1. Ga2PAs in P21/m: r²SCAN theoretical E_g 0.7 eV; vs experiment: Ga2PAs (alloy, F-43m): band gap 2.0 eV (300 K)